We ran DFT (r2SCAN) on LiTaIrAl (F-43m, no. 216) and found that its a-axis lattice constant is 6.128 angstrom, its theoretical density is 11.75 g/cm^3, its average nearest-neighbour interatomic distance is 2.654 angstrom, its smallest first-neighbour distance of aluminum is 2.654 angstrom and its maximum distance from Al to its first-shell neighbors is 2.654 angstrom.
We ran r2SCAN+D3(BJ) on ordered WS1.5Te0.5 (P3m1, no. 156) and found that its a-axis lattice constant is 3.250 angstrom, its c lattice constant is 12.84 angstrom, its theoretical density is 8.360 g/cm^3, its average nearest-neighbour interatomic distance is 2.463 angstrom, its smallest first-neighbour distance of sulfur is 2.406 angstrom and its maximum distance from S to its first-shell neighbors is 2.424 angstrom.
When InBNP (R3m) (at 5 GPa) is calculated with DFT (r2SCAN), the a-axis lattice constant is 3.334 angstrom, the c lattice constant is 16.76 angstrom, the theoretical density is 5.267 g/cm^3, the average nearest-neighbour interatomic distance is 1.801 angstrom, the smallest first-neighbour distance of boron is 1.518 angstrom and the maximum distance from B to its first-shell neighbors is 1.518 angstrom.
We ran DFT (r2SCAN) on W (Im-3m, no. 229) and found that its a-axis lattice constant is 3.169 angstrom, its theoretical density is 19.18 g/cm^3, its average nearest-neighbour interatomic distance is 2.744 angstrom and its mean bond length at the W site for 8-fold coordination is 2.744 angstrom. Measurements on it find a = 3.16 Å (powder, Debye-Scherrer X-ray diffraction) and a density of 19.3 g/cm³ (bulk).
When InGaBAs3 (Imm2, no. 44) is calculated with DFT (r2SCAN), the a-axis lattice constant is 3.847 angstrom, the lattice constant b is 3.848 angstrom, the c lattice constant is 17.18 angstrom, the theoretical density is 5.486 g/cm^3 and the average nearest-neighbour interatomic distance is 2.342 angstrom.
We ran DFT (r2SCAN) on PdAgO2 (Pmmm) (-2% biaxial strain in the (001) plane) and found that its a-axis lattice constant is 2.938 angstrom, its lattice constant b is 3.288 angstrom, its c lattice constant is 5.531 angstrom, its theoretical density is 7.656 g/cm^3, its average nearest-neighbour interatomic distance is 2.042 angstrom and its smallest first-neighbour distance of palladium is 2.001 angstrom.
We ran DFT (r2SCAN) on BiNbO4 (C2/c) and found that its a-axis lattice constant is 7.176 angstrom, its lattice constant b is 11.26 angstrom, its c lattice constant is 5.111 angstrom, its theoretical density is 7.687 g/cm^3, its average nearest-neighbour interatomic distance is 1.974 angstrom and its angle β between the conventional lattice vectors a and c is 130.1 °. In experiments on BiNbO4 (phase not stated), the density is 7.297 g/cm³ (from XRD lattice parameters).
When Ag2ZnPbS4 (I-42m, no. 121) (pressure: 3 GPa) is calculated with DFT (r2SCAN), the a-axis lattice constant is 5.487 angstrom, the c lattice constant is 12.01 angstrom, the theoretical density is 5.663 g/cm^3, the average nearest-neighbour interatomic distance is 2.384 angstrom and the average distance from the S site to its 4 nearest neighbors is 2.456 angstrom.
When TaSnSSe3 (P3m1, no. 156) is calculated with r2SCAN+D3(BJ), the a-axis lattice constant is 3.632 angstrom, the c lattice constant is 12.31 angstrom, the theoretical density is 6.714 g/cm^3, the average nearest-neighbour interatomic distance is 2.604 angstrom, the smallest first-neighbour distance of selenium is 2.628 angstrom and the maximum distance from Se to its first-shell neighbors is 2.661 angstrom.
When β-Mg2V2O7 (+0.8% strain applied along the [100] axis) is calculated with DFT (r2SCAN), the a-axis lattice constant is 4.971 angstrom, the lattice constant b is 5.395 angstrom, the c lattice constant is 10.56 angstrom, the theoretical density is 3.280 g/cm^3, the average nearest-neighbour interatomic distance is 1.758 angstrom and the smallest first-neighbour distance of magnesium is 1.987 angstrom. In the lab, Mg2V2O7 (triclinic, P-1) shows a = 4.93, b = 5.42, c = 10.679 Å (powder XRD, on the paper's own axes). In the lab, unstrained Mg2V2O7 (triclinic, P-1) shows a density of 3.1 g/cm³.
We ran DFT (r2SCAN) on K2PtS2 (Immm, no. 71) and found that its a-axis lattice constant is 3.617 angstrom, its lattice constant b is 7.106 angstrom, its c lattice constant is 9.402 angstrom, its theoretical density is 4.637 g/cm^3 and its average nearest-neighbour interatomic distance is 2.728 angstrom. Experimentally, K2PtS2 (Immm) has a = 3.59, b = 7.08, c = 9.37 Å (diffraction, on the paper's own axes).
When chalcopyrite MgSiN2 (pressure: 20 GPa) is calculated with DFT (r2SCAN), the a-axis lattice constant is 4.530 angstrom, the c lattice constant is 7.493 angstrom, the theoretical density is 3.474 g/cm^3, the average nearest-neighbour interatomic distance is 1.789 angstrom, the smallest first-neighbour distance of nitrogen is 1.711 angstrom and the maximum distance from N to its first-shell neighbors is 1.711 angstrom. When MgSiN2 (Pna21) at ambient pressure is measured, the density is 3.14 g/cm³ (ceramic, 300 K).
When defect chalcopyrite MnGa2S4 (under biaxial strain of +3% in the (001) plane) is calculated with hybrid DFT (HSE06), the a-axis lattice constant is 5.676 angstrom, the c lattice constant is 9.923 angstrom, the theoretical density is 3.351 g/cm^3 and the relative change in the (001) interplanar spacing is -3.478 %. Measurements on unstrained MnGa2S4 (I-4) find a = 5.46 Å (single crystal, X-ray diffraction). Measurements on unstrained MnGa2S4 (α, C2/c) find a density of 3.6 g/cm³ (X-ray density).
When Y3Sc2In2N7 (I4/mmm) is calculated with hybrid DFT (HSE06), the a-axis lattice constant is 3.350 angstrom, the c lattice constant is 32.75 angstrom, the theoretical density is 6.184 g/cm^3 and the average nearest-neighbour interatomic distance is 2.267 angstrom.
We ran hybrid DFT (HSE06) on Ge3SeTe2 (P3m1, no. 156) (under biaxial strain of +1.2% in the (0001) plane) and found that its a-axis lattice constant is 4.147 angstrom, its c lattice constant is 10.60 angstrom, its theoretical density is 5.808 g/cm^3, its average nearest-neighbour interatomic distance is 2.774 angstrom, its smallest first-neighbour distance of selenium is 2.692 angstrom and its maximum distance from Se to its first-shell neighbors is 3.146 angstrom.
When MgTlBiCl6 (P312, no. 149) (under biaxial strain of +2.4% in the (11-20) plane) is calculated with DFT (r2SCAN), the a-axis lattice constant is 6.913 angstrom, the c lattice constant is 7.111 angstrom, the theoretical density is 3.763 g/cm^3, the average nearest-neighbour interatomic distance is 2.629 angstrom, the smallest first-neighbour distance of bismuth is 2.718 angstrom and the maximum distance from Bi to its first-shell neighbors is 2.745 angstrom.
When Sr2ScNbO6 (C2/m) is calculated with hybrid DFT (HSE06), the a-axis lattice constant is 9.843 angstrom, the lattice constant b is 5.695 angstrom, the c lattice constant is 5.721 angstrom, the theoretical density is 5.198 g/cm^3, the average nearest-neighbour interatomic distance is 2.100 angstrom and the angle β between the conventional lattice vectors a and c is 125.4 °.
We ran DFT (r2SCAN) on K2NaTiOF5 (I4mm, no. 107) and found that its a-axis lattice constant is 5.855 angstrom, its c lattice constant is 8.356 angstrom, its theoretical density is 3.015 g/cm^3, its average nearest-neighbour interatomic distance is 2.117 angstrom and its mean bond length at the K site for 12-fold coordination is 2.942 angstrom.
We ran DFT (r2SCAN) on MgSnBr6 (R-3, no. 148) (under biaxial strain of +1.5% in the (0001) plane) and found that its a-axis lattice constant is 6.749 angstrom, its c lattice constant is 17.93 angstrom, its theoretical density is 4.383 g/cm^3, its average nearest-neighbour interatomic distance is 2.653 angstrom, its smallest first-neighbour distance of tin is 2.646 angstrom and its maximum distance from Sn to its first-shell neighbors is 2.646 angstrom.
We ran DFT-PBEsol on TiSiC2 (P3m1, no. 156) and found that its a-axis lattice constant is 3.241 angstrom, its c lattice constant is 5.044 angstrom, its theoretical density is 3.617 g/cm^3 and its average nearest-neighbour interatomic distance is 1.912 angstrom.
We ran DFT (r2SCAN) on Ge7C (Amm2) and found that its a-axis lattice constant is 3.834 angstrom, its lattice constant b is 7.666 angstrom, its c lattice constant is 10.87 angstrom, its theoretical density is 5.409 g/cm^3, its average nearest-neighbour interatomic distance is 2.239 angstrom and its smallest first-neighbour distance of carbon is 2.083 angstrom.
When Li7TaO6 (R3, no. 146) (-1.2% strain applied along the [0001] axis) is calculated with DFT (r2SCAN), the a-axis lattice constant is 5.535 angstrom, the c lattice constant is 14.40 angstrom, the theoretical density is 4.244 g/cm^3, the average nearest-neighbour interatomic distance is 1.915 angstrom, the smallest first-neighbour distance of oxygen is 1.855 angstrom and the maximum distance from O to its first-shell neighbors is 2.068 angstrom.
We ran DFT (r2SCAN) on In2Ga2PAs3 (R3m, no. 160) (pressure: 4 GPa) and found that its a-axis lattice constant is 4.045 angstrom, its c lattice constant is 40.01 angstrom, its theoretical density is 5.490 g/cm^3, its average nearest-neighbour interatomic distance is 2.444 angstrom, its smallest first-neighbour distance of indium is 2.515 angstrom and its maximum distance from In to its first-shell neighbors is 2.590 angstrom.
We ran r2SCAN+D3(BJ) on HfPt3S8 (P-3m1) and found that its a-axis lattice constant is 3.566 angstrom, its c lattice constant is 21.23 angstrom, its theoretical density is 7.245 g/cm^3, its average nearest-neighbour interatomic distance is 2.424 angstrom, its smallest first-neighbour distance of platinum is 2.388 angstrom and its maximum distance from Pt to its first-shell neighbors is 2.394 angstrom.
We ran DFT (r2SCAN) on wurtzite CdS (P63mc) (+2% uniaxial strain along [0001]) and found that its a-axis lattice constant is 4.137 angstrom, its c lattice constant is 6.901 angstrom, its theoretical density is 4.690 g/cm^3, its average nearest-neighbour interatomic distance is 2.549 angstrom, its smallest first-neighbour distance of sulfur is 2.549 angstrom and its maximum distance from S to its first-shell neighbors is 2.561 angstrom. In experiments on unstrained CdS (greenockite, P63mc), the density is 4.9 g/cm³ (298 K, specific gravity). In experiments on unstrained CdS (wurtzite, P63mc), a = 4.13, c = 6.74 Å (300 K).
When TiAgZnIn (Cmm2, no. 35) is calculated with DFT-PBEsol, the a-axis lattice constant is 4.198 angstrom, the lattice constant b is 4.211 angstrom, the c lattice constant is 7.638 angstrom, the theoretical density is 8.262 g/cm^3, the average nearest-neighbour interatomic distance is 2.772 angstrom and the mean bond length at the Ti site for 12-fold coordination is 2.889 angstrom.
When SrCa2SSe2 (Immm, no. 71) is calculated with DFT (r2SCAN), the a-axis lattice constant is 4.220 angstrom, the lattice constant b is 5.973 angstrom, the c lattice constant is 12.67 angstrom, the theoretical density is 3.719 g/cm^3, the average nearest-neighbour interatomic distance is 2.952 angstrom and the smallest first-neighbour distance of sulfur is 2.933 angstrom.
When Ta2VFeCo2 (C2/m, no. 12) is calculated with DFT (r2SCAN), the a-axis lattice constant is 8.062 angstrom, the lattice constant b is 4.877 angstrom, the c lattice constant is 4.679 angstrom, the theoretical density is 12.55 g/cm^3, the average nearest-neighbour interatomic distance is 2.472 angstrom and the angle β between the conventional lattice vectors a and c is 122.5 °.
We ran DFT (r2SCAN) on BiInS3 (P21/m) (-1.6% biaxial strain in the (010) plane) and found that its a-axis lattice constant is 6.501 angstrom, its lattice constant b is 3.931 angstrom, its theoretical density is 5.529 g/cm^3, its average nearest-neighbour interatomic distance is 2.630 angstrom, its smallest first-neighbour distance of indium is 2.596 angstrom and its maximum distance from In to its first-shell neighbors is 2.713 angstrom.
We ran DFT (r2SCAN) on Ge2SiC (Pmm2) (+1.5% biaxial strain in the (001) plane) (remark: doubtful: the k-mesh, or the interpolation on it, may be too coarse) and found that its a-axis lattice constant is 3.246 angstrom, its lattice constant b is 3.823 angstrom, its c lattice constant is 5.236 angstrom, its theoretical density is 4.737 g/cm^3, its average nearest-neighbour interatomic distance is 2.082 angstrom and its smallest first-neighbour distance of silicon is 1.913 angstrom.
We ran DFT (r2SCAN) on Mo2Sn3Pb (Fmm2, no. 42) and found that its a-axis lattice constant is 5.441 angstrom, its lattice constant b is 9.731 angstrom, its c lattice constant is 9.636 angstrom, its theoretical density is 9.831 g/cm^3 and its average nearest-neighbour interatomic distance is 2.852 angstrom.
We ran DFT (r2SCAN) on RbScTe2 (R-3m) (-0.5% uniaxial strain along [1-100]) and found that its a-axis lattice constant is 4.317 angstrom, its c lattice constant is 25.36 angstrom, its theoretical density is 4.677 g/cm^3, its average nearest-neighbour interatomic distance is 3.128 angstrom, its smallest first-neighbour distance of tellurium is 2.965 angstrom and its maximum distance from Te to its first-shell neighbors is 2.971 angstrom.